{"formula": "MnZn4S5", "sg": "P3m1", "case": "(11-20) plane strained biaxially by -0.8%", "xc": "DFT-PBEsol", "net moment [μB per atom]": 0.50}
{"formula": "W2VS3Se3", "case": "freestanding sheet", "xc": "DFT-PBE", "net moment [μB per atom]": 0.08}
{"formula": "Fe6Co6PtNi", "sg": "P4mm", "case": "8 GPa", "xc": "DFT-PBEsol", "net moment [μB per atom]": 1.97}
{"formula": "CsCl-type CoFe", "xc": "DFT-PBE", "net moment [μB per atom]": 2.26, "experiment": "saturation moment per atom = 2.5 μB (ordered CsCl type, 298 K, atomically ordered, approximate value)"}
{"formula": "antiperovskite Fe3PdN", "case": "lattice parameters set to Fe3NiN values", "xc": "revPBE", "net moment [μB per atom]": 1.63}
{"formula": "LiFeP2O7", "sg": "P21", "case": "spin-polarized, FM", "xc": "AM05", "net moment [μB per atom]": 0.45}
{"formula": "CdCuW2O8", "sg": "P2", "xc": "DFT-PBE", "remark": "doubtful", "net moment [μB per atom]": 0.08}
{"formula": "TiFe6Ge6", "sg": "P6/mmm", "xc": "DFT-PBE", "net moment [μB per atom]": 0.86}
{"formula": "CrPO4", "case": "freestanding sheet", "xc": "DFT-HSE06", "net moment [μB per atom]": 0.50}
{"formula": "CoF3", "sg": "R-3c", "xc": "DFT-r2SCAN", "net moment [μB per atom]": 1.00}
{"formula": "Pb2CaFeO4", "sg": "Pmmm", "xc": "DFT-PBEsol", "net moment [μB per atom]": 0.41}
{"formula": "MnFeCo2", "sg": "P4mm", "xc": "DFT-r2SCAN", "net moment [μB per atom]": 2.26}
{"formula": "Co3Fe", "sg": "Pm-3m", "xc": "PW91", "net moment [μB per atom]": 1.84}
{"formula": "MoTiS3Te", "sg": "P3m1", "xc": "DFT (LDA)", "net moment [μB per atom]": 0.05}
{"formula": "Pb2BiVO6", "sg": "P4/mmm", "case": "12 GPa", "xc": "DFT-PBEsol", "remark": "not the ground state", "net moment [μB per atom]": 0.12}
{"formula": "NiAs-type MnSe", "case": "(0001) plane strained biaxially by +3%", "xc": "DFT-PBEsol", "net moment [μB per atom]": 0.00}
{"formula": "VSe2", "sg": "P-3m1", "xc": "PBE+D3(BJ)", "net moment [μB per atom]": 0.00}
{"formula": "Fe2O3", "sg": "R-3c", "case": "(0001) plane strained biaxially by +3%", "xc": "DFT-PBEsol", "net moment [μB per atom]": 0.40, "experiment": "unstrained Fe2O3 (γ, spinel, Fd-3m): saturation moment per atom = 0.46 μB"}
{"formula": "CoZnCrO4", "sg": "Imma", "xc": "DFT-r2SCAN", "net moment [μB per atom]": 0.00}
{"formula": "Ti3Fe5", "sg": "Im-3m", "case": "(001) plane strained biaxially by -2%", "xc": "DFT-PBEsol", "net moment [μB per atom]": 0.53}
{"formula": "Mn3Se2Te", "sg": "P3m1", "xc": "DFT-PBEsol", "net moment [μB per atom]": 1.57}
{"formula": "CrS2", "sg": "Pa-3", "xc": "DFT-PBEsol", "net moment [μB per atom]": 0.68}
{"formula": "NiFe", "sg": "C2/m", "case": "(100) plane strained biaxially by -0.75%", "xc": "DFT-PBE", "net moment [μB per atom]": 1.63, "experiment": "unstrained Fe0.5Ni0.5 (alloy, Fm-3m): saturation moment per atom = 1.65 μB (magnetisation)"}
{"formula": "fcc Ni", "case": "+0.8% axial strain in the [001] direction", "xc": "DFT-PBE", "net moment [μB per atom]": 0.64, "experiment": "unstrained Ni (Fm-3m): saturation moment per atom = 0.6 μB (bulk)"}